Crystal, Symmetry, Method, Remark, Bulk over shear modulus, Longitudinal sound speed [km/s], Transverse sound speed [km/s], Mean sound speed [km/s], Debye temperature [K], Minimum lattice thermal conductivity [W/(m K)], experiment
cubic AlRuMnV, No. 216, r2SCAN, "metallic, and in good metals electrons carry most of the heat", 1.51, 6.35, 3.76, 4.17, 529, 1.4, -
tetragonal Co2ErGe2, No. 139, r2SCAN, "metallic, and in good metals electrons carry most of the heat", 1.76, 4.94, 2.81, 3.12, 373, 0.95, -
trigonal GaNaPH, No. 156, r2SCAN, -, 1.37, 5.17, 3.14, 3.47, 400, 0.95, -
HgCdSe2, P3m1, r2SCAN+rVV10, -, 4.11, 3.22, 1.38, 1.56, 152, 0.36, -
ZrMo2O8, P-31c, r2SCAN+rVV10, -, 1.92, 3.81, 2.11, 2.35, 282, 0.73, -
tetragonal InCrTi2, No. 123, r2SCAN, "metallic, and in good metals electrons carry most of the heat", 1.83, 5.65, 3.17, 3.53, 413, 1.0, -
tetragonal Mn2K3Cl7, No. 139, r2SCAN+U+rVV10, -, 2.19, 4.35, 2.32, 2.59, 259, 0.56, -
monoclinic Ag2Y3Si4, No. 12, r2SCAN, "metallic, and in good metals electrons carry most of the heat", 1.67, 5.62, 3.24, 3.60, 393, 0.91, -
tetragonal GaLa2CaN, No. 123, r2SCAN+rVV10, "metallic, and in good metals electrons carry most of the heat", 1.48, 4.91, 2.93, 3.24, 331, 0.71, -
cubic CdSe, No. 225, r2SCAN, -, 2.06, 4.09, 2.22, 2.48, 260, 0.59, "CdSe (P63mc): longitudinal speed of sound = 3.86 km/s (single crystal, 300 K, piezoelectrically active mode), transverse speed of sound = 1.59 km/s, mean speed of sound = 1.831 km/s (polycrystal, 295 K, ultrasonic pulse-echo), Debye temperature = 181 K"
orthorhombic Rh4RuLa2B4, No. 69, r2SCAN, "metallic, and in good metals electrons carry most of the heat", 1.97, 6.01, 3.31, 3.69, 453, 1.2, -
Ca8CuZn2, C2/m, r2SCAN, "metallic, and in good metals electrons carry most of the heat", 2.10, 3.99, 2.16, 2.41, 227, 0.46, -
10H-ZnS, P63mc, r2SCAN, -, 2.19, 5.52, 2.94, 3.29, 363, 0.87, "ZnS (F-43m): transverse speed of sound = 2.78 km/s (from the shear modulus and density); ZnS (sphalerite, F-43m): longitudinal speed of sound = 5.31 km/s (mean value for mineral); ZnS (β (cubic), F-43m): Debye temperature = 340 K (single crystal)"
tetragonal Be2BaN2, No. 140, r2SCAN, -, 1.65, 6.47, 3.75, 4.16, 521, 1.4, -
monoclinic C16H17NO2S, No. 4, r2SCAN+rVV10, -, 2.93, 3.43, 1.66, 1.87, 264, 0.85, -
Nb10Si3B3, Fmm2, r2SCAN, "metallic, and in good metals electrons carry most of the heat", 1.44, 7.62, 4.58, 5.06, 615, 1.6, -